Compound, Space group, Case, Method, Remark, Result, observed
Pt2Pd, I4/mmm, "neutral vacant Pt site (VPt), in the palladium-rich limit, using a cell of 27 atoms", r2SCAN, -, ΔEf 0.93 eV, -
Mg3IrCu, Cmcm, -, optB86b-vdW, -, average DOS within approximately ±0.2 eV of the Fermi level 0.410 states/eV per atom, -
Ti5In2Sn, I4/mmm, "(100) surface, 8.3 Å film", r2SCAN, -, average nearest-neighbor distance 2.857 Å; slab thickness between the outermost nuclei 6.637 Å; minimum interatomic distance 2.777 Å, -
Ca2Pd6As3, P31m, "Sc substituting for Ca, 1 in 6", PBEsol, -, average DOS within approximately ±0.4 eV of the Fermi level 0.373 states/eV per atom, -
LuY2Fe9, R-3m, -, r2SCAN, -, lattice parameter a 5.156 Å; lattice constant c 24.29 Å; ρ 7.621 g/cm3; average nearest-neighbor distance 2.584 Å; mean interatomic distance between iron and its 6 nearest neighbouring atoms 2.515 Å, -
Sn4Se5, I4/m, -, MACE-MPA-0 (machine-learned potential), -, Voigt–Reuss–Hill shear modulus 16.86 GPa; aggregate Young's modulus Y (VRH) 43.80 GPa; elastic stiffness constant C11 66.50 GPa; elastic stiffness constant C12 19.28 GPa; elastic stiffness constant C13 17.53 GPa; elastic stiffness constant C33 87.21 GPa, -
ZrTiGeSi3, C2, "(100) facet, 4.3 Å thick film", PBEsol, -, work function Φ 4.06 eV, -
β-SiC, -, "vanadium atom occupying a Si lattice site, 1 of 27 replaced", r2SCAN+rVV10, -, ΔE_sub 2.24 eV, -
BaPt2As, I-42d, "(110) facet, 5.5 Å thick film", r2SCAN, -, average nearest-neighbor distance 2.599 Å; slab thickness between the outermost nuclei 5.059 Å; minimum interatomic distance 2.369 Å, -
RbLiMoO4, Cc, "Cd atom occupying a Li lattice site (CdLi), 1 of 4 replaced", WC, doubtful: it includes the strain energy of another functional's geometry, ΔE_sub 4.11 eV, -
BaZnAl3, I-4m2, "(100) facet, 11.2 Å thick film", r2SCAN+SOC, -, average DOS within approximately ±0.2 eV of the Fermi level 0.471 states/eV per atom, -
Sr2HfTe4, Pbam, -, PBEsol, -, Debye temperature from elastic wave velocities 179.4 K, -
Sc2TeSe, R-3m, "(11-20) facet, 13.8 Å thick film", HISS, -, computed bandgap 0.00 eV, -
Pt5Ag6, C2/m, "(100) facet, 9.1 Å thick film", PBEsol, -, work function Φ 5.36 eV, -
Sn3Ge2Se10, P-3m1, "neutral Ge on the Se site (GeSe) (site 5 of 5), vs. pure elements, 45 atoms/cell", MACE-MPA-0 (machine-learned potential), doubtful: it includes the strain energy of another functional's geometry, ΔEf -0.76 eV, -
InGa3Al2N6, P31m, "(10-10) facet, 4.8 Å thick film", PBEsol, -, ionization potential (IP) 5.73 eV, -
CaNi4Ge6, I-42m, "(100) facet, 9.4 Å thick film", PBEsol, -, work function Φ 4.45 eV, -
NaAgMnTe2, P3m1, "S substituting for Te (next to 1 Ag and 3 Mn), 1 in 12", r2SCAN, not the ground state, lattice parameter a 4.527 Å; lattice constant c 7.662 Å; average distance from the dopant site to its 4 nearest neighbors 2.599 Å; change in cell volume per atom -2.119 %, -
SnGe3, Cmcm, "(001) facet, hydrogen-terminated film, 4.2 Å thick", optB88-vdW, -, ionization potential (IP) 5.10 eV, -
Na2SrO2, P-3m1, -, PBEsol, -, atomic volume 15.0 Å3/atom, -
Hf2PtS6, P-3m1, "I atom occupying a S lattice site (IS) (site 3 of 3), 1 of 24 replaced", optB86b-vdW, doubtful, M_tot per cell 0.001 μB; maximum spin magnetic moment on a single atom 0.000 μB, -
CaGe2O5, Pbam, "Au substituting for Ca, 1 in 4", vdW-DF-cx, doubtful: it includes the strain energy of another functional's geometry, ΔE_sub 9.07 eV, -
Mn2CoAl, F-43m, "Pd substituting for Co, 1 in 8", r2SCAN, "doubtful: the run may have ended in a false, metastable or unconverged electronic or spin state", ΔE_sub -0.72 eV, -
o-LuFeO3, -, "(100) facet, 11.0 Å thick film", PBEsol, doubtful, work function Φ 4.57 eV, "LuFeO3 (hexagonal, P63cm): work function = 4.6 eV (film, (001) face, UPS)"
Mg5Pt20Zn13Sn2, I4, close pair, BEEF-vdW, -, average DOS within approximately ±0.4 eV of the Fermi level 0.230 states/eV per atom, -
ScIBr, P21/m, "S atom occupying a Br lattice site (SBr), 1 of 8 replaced", LDA, doubtful: it includes the strain energy of another functional's geometry, ΔE_sub -0.47 eV, -
Cd5HgSe4Te2, Cm, "neutral Se on the Te site (SeTe) (next to 4 Cd), vs. pure elements, 36 atoms/cell", PBEsol, -, ΔEf -0.43 eV, -
SrGa2O4, I-42d, "neutral Sr vacancy, 28-atom cell", r2SCAN+D3(BJ), -, M_tot per cell 2 μB; maximum spin magnetic moment on a single atom 0.199 μB, -
MgLaPt, P4/nmm, "(100) facet, 8.4 Å thick film", HSE06, -, computed bandgap 0.00 eV, -
Ni8N, Fm-3m, "Co atom occupying a Ni lattice site (CoNi) (13-fold site), 1 of 32 replaced", r2SCAN, -, ΔE_sub 0.01 eV, -
Fe2PtNi6, C2/m, -, MACE-MPA-0 (machine-learned potential), -, atomic volume 11.8 Å3/atom, -
Sn3SeTe2, P-3m1, "As atom occupying a Se lattice site (AsSe), 1 of 4 replaced", LDA, doubtful: it includes the strain energy of another functional's geometry, ΔE_sub 0.73 eV, -